First-principles data

compound & symmetry & case & experimental value & functional & volume [A^3/atom] \\
\hline
Cd1 Er1 Y1 Zn1 & F$\bar{4}$3m & - & - & PBEsol & 23.6 \\
Al1 I1 Li1 P1 & P6$_3$mc & +1% biaxial strain in the (0001) plane & - & PET-MAD-S 1.6 (machine-learned potential) & 26.9 \\
2H-WSSe & P63mc & - & - & GFN1-xTB (tight binding) & 17.8 \\
Nb2 O6 Sr1 Ta1 & Amm2 & -2% biaxial strain in the (100) plane & - & r2SCAN & 12.4 \\
Fe3 Ni2 Pt1 & C2/m & +3% biaxial strain in the (001) plane & - & PET-OMat-S (machine-learned potential) & 12.5 \\
Bi1 Ca2 Nb1 O6 & Amm2 & - & - & r2SCAN & 21.0 \\
Ag1 Cs2 I6 Sb1 & P4/mmm & at 4 GPa & - & PBE & 38.5 \\
Ge3 Si7 V1 W4 & Cm & - & - & PBEsol & 13.7 \\
Ag5 Ni1 Sn2 & Pm & - & - & PBEsol & 17.2 \\
Mg1 O3 Zr1 & C2/m & - & - & PBE & 13.2 \\
Nb1 O8 Ti2 V1 & Cm & -1% biaxial strain in the (001) plane & - & PET-OMat-S+D3(BJ) (machine-learned potential) & 12.6 \\
Ag1 Al5 Mo1 W1 & P4/mmm & +2.4% biaxial strain in the (100) plane & - & PET-MAD-S 1.6 (machine-learned potential) & 15.7 \\
Ti3Pt & Pm-3n & +1.5% uniaxial strain along [111] & unstrained Ti3Pt (Pm-3n): volume 15.91 Å³/atom (diffraction) & PBE & 16.1 \\
O6 Si2 Zr1 & C222 & -1% uniaxial strain along [010] & - & rigid-ion Morse (force field) & 17.7 \\
Al3 C5 Zr3 & P6$_3$/mmc & - & - & PET-MAD-S 1.6 (machine-learned potential) & 12.2 \\
ordered Ba$_{0.5}$Sr$_{0.5}$Hf$_{0.5}$Ti$_{0.5}$O$_3$ & Pmmm & -0.5% biaxial strain in the (001) plane & - & PET-MAD-S 1.6+D3(BJ) (machine-learned potential) & 13.1 \\